Calculated properties

Compound; Space group; System; Theory; Computed band gap [eV]; expt.
rock-salt BaS; Fm-3m; -; DFT (PBEsol); 2.18; band gap = 3.8 eV (rock salt, indirect)
rubidium hexabromoantimonate(IV); Fm3̄m; ε_biax = -1% in the (001) plane; DFT (PBEsol); 0.00; -
Ca₂O₆SnZr; Fm3̄m; -; B3LYP; 5.80; -
HfZrO4; Pc; -; PBE0@PBE; 6.46; -
cubic antiperovskite INa₃O; -; -; mBJ; 3.79; -
WMoTe4; Cm; +2% biaxial strain in the (100) plane; DFT (PBEsol); 0.60; -
Ag₂Cu₇NiPd₂; Pmm2; -; DFT-LDA; 0.00; -
B1 sodium bromide; -; ε_biax = -2.4% in the (001) plane; AM05; 4.23; unstrained NaBr (Fm-3m): band gap = 7.1 eV
orthorhombic lanthanum tantalate; -; -3.6% (001) biaxial strain, out-of-plane dimension fixed; PBE0@PBE; 6.09; -
MgS₂SeZn₂; P3m1; ε_biax = +1.5% in the (0001) plane; HSE06@PBE; 2.56; -
Al₂BiLaO₆; I4̄2m; -; PBE+D3; 2.61; -
AlAs₅Ga₅P; P3m1; -; HSE06@PBE; 1.21; -
CdGa2GeN4; I-4; -1.5% biaxial strain in the (001) plane; WC; 0.99; -
CGeHf₂; Imm2; lattice fixed to that of Hf₂CSi; DFT-LDA; 0.00; -
SrTiO3; P4mm; -; HSE06 hybrid DFT; 3.28; SrTiO3 (perovskite, Pm-3m): band gap = 3.3 eV
W3MoO12; P4/mmm; +2.25% shear strain between [100] and [001]; DFT (PBEsol); 0.20; -